1. K2Na2ThO4 (space group C2/m), (001) surface, 21.3 Å film: HSE specific surface energy 0.30 J/m2
2. orthorhombic RbCuMnTe2 (space group F222): GGA-PBEsol highest spin magnetic moment among all atomic sites 4.075 Bohr magnetons
3. monoclinic In2Ti2O7(110) (space group C2/m), 10.4 Å film: HSE calculated minimum direct energy gap 4.607 eV
4. tetragonal MoFePtNi (space group I-4m2): EAM (force field) (remark: without LO-TO splitting) maximum zone-center phonon frequency (no LO-TO splitting) 248 cm^-1
5. tetragonal BeCd2SeTe2 (space group I-4m2): rev-vdW-DF2 m_h* (harmonic average over directions) 0.206 m0
6. tetragonal TaPd6Te (space group P4/mmm), C_i^{0} defect, 32-atom cell: DFT-LDA average DOS within approximately ±0.4 eV of the Fermi level 0.526 states/eV per atom
7. tetragonal LaIrRhSnP(100) (space group P4/nmm), 6.2 Å film: HSE12 calculated bandgap energy 0.00 eV
8. tetragonal MgS(100) (space group P4_2/mnm), 10.2 Å film: revTPSS (remark: doubtful: it includes the strain energy of another functional's geometry) specific surface energy 0.44 J/m2
9. nevskite (BiSe) (space group P-3m1), Nb substituting for Bi (site 1 of 3), 1 in 18: rVV10 ΔE_sub 0.38 eV
10. monoclinic CdZn7S7Se (space group Pm), Cd_i^{0} defect, 32-atom cell: GGA-PBEsol calculated largest energy gap near the Fermi level 0.342 eV, calculated E_LUMO − E_HOMO 0.052 eV
11. orthorhombic CsIn3 (space group F222): r²SCAN length of lattice vector a 10.07 Å, unit-cell edge length b 10.08 Å, lattice constant c 16.92 Å
12. monoclinic Sr2ZnO2I2 (space group C2/m), Sb_Zn defect, 1 in 6: r2SCAN+D3(BJ)-ATM net spin magnetic moment per cell 1 Bohr magnetons, highest spin magnetic moment among all atomic sites 0.159 Bohr magnetons
13. monoclinic Hf2TiTe6 (space group C2/m): optPBE-vdW (remark: doubtful: it includes the strain energy of another functional's geometry) formation energy per atom -0.78 eV per atom
14. rhombohedral BaZrP2 (space group R-3m): GGA-PBEsol min. optical phonon freq. at Γ (imag. as negative) 102.5 cm^-1
15. 2H-SnS2 (space group P-3m1), Bi_Sn defect, 1 in 9: r2SCAN+D3(BJ) ΔE_sub 1.54 eV
16. hexagonal CrRh2 (space group P6_3/mmc): PBEsol+DMFT calculated bandgap energy 0.00 eV
17. LuNiPb (space group P-62m): DFT-LDA (remark: doubtful: it includes the strain energy of another functional's geometry) formation energy per atom -0.43 eV per atom
18. orthorhombic MgOsO4 (space group Cmmm): r²SCAN (remark: doubtful) electron effective mass 4.00 m0
19. trigonal SbSe2 (space group P-3m1), 2D sheet, 5 layers: r2SCAN+D3(BJ) work function 5.42 eV
20. Pd4Cu (space group Fmmm): MACE-MPA-0 (machine-learned potential) bulk modulus B 140 GPa
21. hexagonal MgCdZnSe3 (space group P6_3mc): TASK calculated largest energy gap near the Fermi level 2.629 eV, calculated E_LUMO − E_HOMO 2.629 eV
22. tetragonal CdIn2O4 (space group I4_1/amd), Na_Cd defect, 1 in 4: PET-OMat-S (machine-learned potential) ΔE_sub 0.38 eV
23. cubic Ta4SiSe8 (space group F-43m): PET-MAD-S 1.6 (machine-learned potential) cell volume per atom 21.6 Å^3/atom
24. triclinic Cs2ThH2S4(110) (space group P-1), 13.1 Å film: r²SCAN specific surface energy 0.36 J/m2
25. orthorhombic SrMgSn (space group Pnma): GGA-PBEsol cell volume per atom 28.7 Å^3/atom; vs expt.: volume 29.35 Å³/atom (diffraction)
26. orthorhombic HgZn2S3 (space group Fdd2): PBEsol+D3(BJ) calculated minimum direct energy gap 0.962 eV
27. rhombohedral GeCr2VSe6 (space group R3): HSE average DOS within approximately ±0.4 eV of the Fermi level 0.162 states/eV per atom, spin polarisation near the Fermi level 49.75 %, highest spin magnetic moment among all atomic sites 3.136 Bohr magnetons
28. monoclinic Cd2HgZnS4 (space group Pm), Cu_Hg defect, 1 in 4: HSE calculated largest energy gap near the Fermi level 0.828 eV, calculated E_LUMO − E_HOMO 0.828 eV, net spin magnetic moment per cell 1 Bohr magnetons, highest spin magnetic moment among all atomic sites 0.532 Bohr magnetons
29. cubic Cu3AsS4 (space group P-43m): HSE average DOS within approximately ±0.4 eV of the Fermi level 0.148 states/eV per atom
30. trigonal Zn3Se2Te (space group P3m1), H_i^{0} defect, 48-atom cell, from the pure elements: SevenNet-l3i5 (machine-learned potential) E_form 0.96 eV
31. Ti5Ru3, (110)-oriented slab, about 9 Å thick, with Mn for the outermost Ru: GGA-PBEsol work function 4.41 eV
32. tetragonal Ba8Ca(101) (space group I4/mmm), 11.2 Å film: MS-B86bl (remark: doubtful: it includes the strain energy of another functional's geometry) specific surface energy 0.35 J/m2